DFT results

formula, space group, experiment, theory, result
cubic CdSe, F-43m, CdSe (P63mc): volume = 28.05 Å³/atom (diffraction), vdW-DF2, cell volume per atom 32.3 Å³ per atom
CaYSn2, Amm2, -, DFT-PBEsol, lowest ω_opt(Γ) (< 0 if imaginary) 52.57 cm-1; electron-phonon coupling constant λ 0.443; average distance an electron travels between collisions at room temperature 5.474 nm